Calculated properties

We ran MS2 on HgIn (space group R-3m, no. 166) and found that its calculated energy band gap is 0.00 eV. As measured, HgIn (R-3m) has a band gap of 0 eV (a metal, no gap).
When Ru5Ir (space group P-6m2, no. 187) is calculated with PET-OMat-S (machine-learned potential), the atomic volume is 13.9 Å3/atom.
When ZrWN2 (space group P-6m2, no. 187) is calculated with DFT (PBE), the formation energy per atom is -0.76 eV/atom.
We ran DFT (PBE) on PtNi3Si4 (space group Pmc21, no. 26) (-3% biaxial strain in the (001) plane) and found that its d_max from Pt to its first coordination shell is 2.836 Å and its strain component in the direction normal to (001) is 2.841 %.
When A15 V3As (space group Pm-3n) (+1% biaxial strain in the (110) plane) is calculated with DFT (PBE) (remark: without LO-TO splitting), the highest-frequency Γ mode without LO–TO splitting is 284 cm^-1.
We ran DFT (PBEsol) on rock-salt CsCl (space group Fm-3m) (-1% biaxial strain in the (001) plane) (remark: without LO-TO splitting) and found that its highest-frequency Γ mode without LO–TO splitting is 107 cm^-1. Experiment gives CsCl (Pm-3m) a highest zone-centre phonon of 101 cm⁻¹ (film, far-infrared transmission).
We ran PBEsol+D3(BJ) on zinc-blende GaSb (space group F-43m) (remark: without LO-TO splitting) and found that its highest-frequency Γ mode without LO–TO splitting is 232 cm^-1. In the lab, GaSb (F-43m) shows a highest zone-centre phonon of 225.6 cm⁻¹ (zinc blende, Raman scattering).
We ran MACE-MPA-0 (machine-learned potential) on Pd3Ag3Sn2 (space group Pmm2, no. 25) and found that its bulk modulus is 94 GPa.
When wurtzite ZnO (space group P63mc) (+1% uniaxial strain along [1-100]) is calculated with HSE06@PBE, the calculated energy band gap is 2.66 eV. As measured, unstrained ZnO (P63mc) has a band gap of 3.3 eV (298 K).
We ran MACE-MPA-0 (machine-learned potential) on NiLi (space group Pm-3m, no. 221) and found that its atomic volume is 11.4 Å3/atom.
When CsLiH4SO5 (space group Cm, no. 8) is calculated with PET-OMat-S+D3(BJ) (machine-learned potential), the atomic volume is 12.5 Å3/atom. Measurements on CsLiH4SO5 (Cm) find a volume of 12.84 Å³/atom (diffraction).
We ran LAK on a nanosheet of AsSbSTe2 (-1.5% biaxial strain in its plane) (remark: doubtful) and found that its conduction band minimum below the vacuum level is 4.92 eV.
When Ta2MoN3 (space group P-6) is calculated with PET-OMat-S (machine-learned potential), the formation energy per atom is -0.84 eV/atom.
We ran DFT (PBEsol) on MnZnAl4Te8 (space group C2, no. 5) (+0.5% biaxial strain in the (001) plane) and found that its atomic volume is 30.2 Å3/atom.
We ran DFT (PBEsol) on Li3TaNb2O9 (space group Cmmm, no. 65) (remark: doubtful) and found that its direction-averaged hole mass mh (harmonic mean) is 1.612 mₑ.
When TiW4 (space group Fmmm) is calculated with WC, the electronic density of states near the Fermi level (within about 0.2 eV) is 0.685 states/eV per atom.
We ran DFT (PBE) on a sheet of GeBiInTe4 (-1.2% uniaxial strain along a shortest lattice vector) (remark: doubtful: the gap is so narrow that the bands may be crossed or inverted) and found that its calculated energy band gap is 0.09 eV.
We ran DFT (PBE) on VIrSi (space group P-62m) and found that its electronic density of states near the Fermi level (within about 0.2 eV) is 0.854 states/eV per atom, its spin polarization ratio near the Fermi energy is 34.42 % and its maximum local spin moment is 1.157 μ_B.
We ran GFN1-xTB (tight binding) on AlB5N6 (space group Cm, no. 8) (at 16 GPa) and found that its calculated energy band gap is 3.83 eV.
When Zn3SSeTe (space group Cm, no. 8) (-2.4% uniaxial strain along [010], other dimensions held) is calculated with Stillinger-Weber (force field), the total energy per atom referenced to zero strain is 6.677 meV/atom and the stress along the uniaxial loading direction (positive for tension) is -3.902 GPa.
We ran PBE+D3 on Sb2Se2Te (space group R-3m) (+3% biaxial strain in the (0001) plane, other dimensions held) and found that its total energy per atom referenced to zero strain is 16.09 meV/atom and its average of the two in-plane principal stresses (tension taken as positive) is 2.782 GPa.
When SnSi2CGe2 (space group Cm, no. 8) (+2.25% shear strain between [001] and [010]) is calculated with DFT (PBE), the calculated energy band gap is 0.00 eV.
We ran DFT (PBEsol) on a nanosheet of WMoS4 (+1.5% uniaxial strain along a shortest lattice vector, other dimensions held) and found that its ionization potential is 5.90 eV.
We ran DFT (PBEsol) on L12 Ni3Pt and found that its electronic density of states near the Fermi level (within about 0.2 eV) is 1.628 states/eV per atom, its spin polarization ratio near the Fermi energy is -64.36 % and its maximum local spin moment is 0.679 μ_B.